Within r2SCAN+rVV10, MoSeCl (space group No. 2) is found to have a volume of 20.9 Å³ per atom.
Cs2Pd3Te4 (space group No. 69) was studied in r2SCAN+rVV10, where its density equals 6.16 g/cm³, its energy above competing phases equals -35 meV/atom and its cohesive energy equals 3.50 eV/atom.
RbCu2PaS4 (space group No. 40) was studied in r2SCAN, where its energy of formation equals -1.03 eV per atom.
Within r2SCAN+rVV10, Sb2O3(SO4)2 (space group R32) is found to have a density of 4.39 g/cm³, an energy above competing phases of -51 meV/atom and a cohesive energy of 4.25 eV/atom.
Within r2SCAN+U, CuVO3 (space group C2/m) is found to have a calculated least direct gap of 1.22 eV.
BeGaAlGeN4 (space group Pc) was studied in DD-RSH-CAM with spin-orbit coupling, where its calculated band gap equals 5.34 eV.
Within r2SCAN+rVV10, CsTh3N4 (space group R-3m) is found to have a density of 9.38 g/cm³, an energy above competing phases of 133 meV/atom, a cohesive energy of 6.40 eV/atom and a states at Fermi level of 0.23 per eV per atom.
HP-Bi2O3 (space group No. 159) was studied in r2SCAN, where its net moment equals 0.00 μB per atom.
Measurements on SnTe (Fm-3m) find a volume of 31.45 Å³/atom (diffraction). rock-salt SnTe (space group No. 225) was studied in HSEsol, where its volume equals 31.0 Å³ per atom.
Within r2SCAN, TiNiAl (space group No. 74) is found to have a shear modulus of 100 GPa and a Young's modulus of 245 GPa.
Within r2SCAN+rVV10, NaGa5S8 (space group No. 36) is found to have a net moment of 0.00 μB per atom.
LaY2In3O9 (space group No. 185) was studied in r2SCAN, where its energy of formation equals -2.83 eV per atom.
RbNbSeS (space group No. 186) was studied in r2SCAN+rVV10, where its net moment equals 0.00 μB per atom.
Within r2SCAN, Mg4Al11O20 (space group No. 166) is found to have a shear modulus of 107 GPa and a Young's modulus of 272 GPa.
In the lab, Cr3B4 (Immm) shows a work function of 3.12 eV (extrapolated to 0 K from linear high-temperature dependence). the (121) Cr3B4 surface (space group No. 71) was studied in r2SCAN, where its work function equals 4.95 eV.
NaLi3TiTeSe3 (space group No. 62) was studied in HSE06, where its calculated least direct gap equals 2.85 eV and its calculated band gap with spin-orbit coupling equals 2.65 eV.
Within r2SCAN+rVV10, the (001) NaAlP2S6 surface (space group No. 5) is found to have a surface energy of 0.13 J/m².
RbAgZrSeS2 (space group Cmcm) was studied in r2SCAN+rVV10, where its volume equals 24.8 Å³ per atom.
Experimentally, TeO2 (Pbca) has a volume of 15.36 Å³/atom (diffraction). Within HSE06, beta-TeO2 (space group Pbca) is found to have a volume of 16.6 Å³ per atom.
FeAs2O4 (space group No. 135) was studied in r2SCAN+U, where its shear modulus equals 25 GPa and its Young's modulus equals 65 GPa.
the (0001) FeBe2 surface (space group No. 194) was studied in r2SCAN (remark: on the Fe side of (0001), next to Be and Fe), where its energy of N2's fragments side by side in r2SCAN equals -1.21 eV.
KCuU2V2O12 (space group No. 7) was studied in r2SCAN, where its volume equals 16.0 Å³ per atom.
Ga2MoO6 (space group P42/mnm) was studied in HSE06, where its calculated least direct gap equals 2.00 eV and its calculated band gap with spin-orbit coupling equals 2.00 eV.
Ni(VO)2(PO4)2 (space group No. 14) was studied in r2SCAN+U, where its volume equals 11.3 Å³ per atom.